Simulation summary

Calculations on Y₃Ir₂Si₄ in C2/m, #12 with DFT-r2SCAN yield a volume of 19.7 Å^3/atom.
With r²SCAN+rVV10, we obtain for BaSr₃Sb₂O in I4mm, #107 a volume of 31.6 Å^3/atom.
With DFT-r2SCAN, we obtain for Zr₃In₃Al₂ in P-62m, #189 a volume of 21.0 Å^3/atom.
With DFT-r2SCAN, we obtain for SrCu₄Bi in F-43m, #216 a volume of 17.7 Å^3/atom.
With r²SCAN+rVV10, we obtain for K2AgAsBr6 in R-3 a volume of 30.1 Å^3/atom.
In experiments on C18H20Au2N8 (P-1), the volume is 10.69 Å³/atom (173 K, diffraction). Calculations on C₁₈H₂₀Au₂N₈ in P-1, #2 with r²SCAN+rVV10 yield a volume of 9.8 Å^3/atom.
Calculations on RbSnMoF₆ in Imma, #74 with r²SCAN+U yield a volume of 18.1 Å^3/atom.
With DFT-r2SCAN, we obtain for CaPdUSe₃ in P2₁/m, #11 a volume of 24.6 Å^3/atom.
Calculations on NbPdPt in Cmcm with DFT-r2SCAN yield a volume of 15.7 Å^3/atom.
With DFT-r2SCAN, we obtain for KTlTeF₆ in P-31c, #163 a volume of 20.6 Å^3/atom.
Calculations on Fe₄TeSe₃ in Amm2, #38 with r²SCAN+rVV10 yield a volume of 22.2 Å^3/atom.
Calculations on Sr₂Rh₂Ge in C2/c, #15 with DFT-r2SCAN yield a volume of 22.8 Å^3/atom.
Calculations on Ba4IrAuBr2 in P2/m with r²SCAN+rVV10 yield a volume of 35.8 Å^3/atom.
With DFT-r2SCAN, we obtain for MnCu₇ in Fm-3m, #225 a volume of 11.9 Å^3/atom.
Calculations on KTlCaCl₄ in I4mm, #107 with r²SCAN+rVV10 yield a volume of 31.2 Å^3/atom.
Calculations on Ca₂YAl in P4mm, #99 with DFT-r2SCAN yield a volume of 32.2 Å^3/atom.